DFT results

## PbSi3CGe3 (space group R3m)
r²SCAN+SOC results
calculated energy band gap: 0.00 eV

## Ag2AlGaS2Te2 (space group P1)
GW (G₀W₀@r²SCAN) results
calculated energy band gap: 2.10 eV

## YAlGa (space group P-6m2)
DFT-r2SCAN results
calculated energy band gap: 0.00 eV

## ZnFe2MnN (space group P4/mmm), +1% biaxial strain in the (110) plane
DFT-PBEsol results
calculated energy band gap: 0.00 eV

## CuHg2GaSe4 (space group I-4)
DFT-HSE06 results
calculated energy band gap: 0.50 eV

## Cd7CaO8 (space group P3m1)
PBEsol+U results
calculated energy band gap: 0.20 eV

## SnSi3Ge6 (space group Cm), at 4 GPa
DFT-HSE06 results
calculated energy band gap: 0.84 eV

## MgZr3N (space group Pmmm)
DFT-r2SCAN results
calculated energy band gap: 0.00 eV

## Ti3C2Si MAX phase
DFT-HSE06 results
calculated energy band gap: 0.00 eV
lab value: band gap 0 eV (a metal, no gap)

## IrHfLiGe (space group F-43m), on the lattice of LiHfIrSn
MS2 results
calculated energy band gap: 0.53 eV

## ordered Cd0.4Zn0.6S0.2Se0.8 (space group R3m)
DFT-HSE06 results
calculated energy band gap: 1.82 eV

## SnRh (space group P63/mmc)
PBEsol+DMFT results
calculated energy band gap: 0.00 eV

## Sn2VS3Se3 (space group R3), +2.4% biaxial strain in the (0001) plane, other dimensions held
r²SCAN+D3(BJ) results
calculated energy band gap: 0.00 eV

## PdCs2Cl6 (space group Fm-3m)
rSCAN results
calculated energy band gap: 1.58 eV

## SnGe5 (space group Imm2), +3% biaxial strain in the (010) plane
HSEsol results
remark: doubtful
calculated energy band gap: 0.24 eV

## AlAgSe2 (space group P42/m)
DFT-r2SCAN results
calculated energy band gap: 2.84 eV
lab value: AlAgSe2 (I-42d): band gap 2.55 eV

## Ir4P4Te3S (space group R3), +1.5% biaxial strain in the (0001) plane
DFT-HSE06 results
calculated energy band gap: 1.71 eV

## AlYO2S (space group P4mm)
HISS results
calculated energy band gap: 5.41 eV

## ordered CaI1.25Cl0.75 (space group Cm)
r²SCAN+rVV10 results
calculated energy band gap: 4.19 eV

## Hf2Ge (space group I4/mcm), +4.5% uniaxial strain along [100]
HISS+SOC results
calculated energy band gap: 0.00 eV
lab value: unstrained Hf2Ge (I4/mcm): band gap 0 eV (metallic, no gap)

## AlZn7 (space group P-6m2)
DFT-HSE06 results
calculated energy band gap: 0.00 eV

## Mg3N2 (space group R-3c), at 8 GPa
MS2 results
calculated energy band gap: 1.80 eV
lab value: Mg3N2 (Ia-3) at ambient pressure: band gap 2.8 eV

## MgCaAsN3 (space group P21)
DFT-PBEsol results
calculated energy band gap: 2.74 eV

## chalcopyrite AlAgS2 (space group I-42d), +2% uniaxial strain along [001]
DFT-r2SCAN results
calculated energy band gap: 2.50 eV
lab value: unstrained AlAgS2 (chalcopyrite, I-42d): band gap 3.13 eV

## Sc2Te2Se (space group Cc), +3% shear strain between [010] and [001]
DSH results
calculated energy band gap: 1.34 eV

## CoV5 (space group P2/m)
DFT-HSE06 results
calculated energy band gap: 0.00 eV

## Sn4Cr (space group Im-3m), on the lattice of CrAl4
PBEsol+DMFT results
calculated energy band gap: 0.00 eV

## BiCdCsCl6 (space group P312)
DFT (LDA) results
calculated energy band gap: 3.88 eV

## C54 TiGe2 (space group Fddd), +1% biaxial strain in the (100) plane
DFT (LDA) results
calculated energy band gap: 0.00 eV
lab value: unstrained TiGe2 (Fddd): band gap 0 eV (metallic, no gap)

## AgAlO2 (space group I-42d)
DFT-HSE06 results
calculated energy band gap: 2.33 eV
lab value: AgAlO2 (Pna21): band gap 2.95 eV (powder)

## SrH2PbO2BrCl (space group Cm), +3% uniaxial strain along [100]
MS0 results
calculated energy band gap: 3.61 eV

## Ga2InSc3N6 (space group P3m1)
DFT (LDA) results
calculated energy band gap: 0.47 eV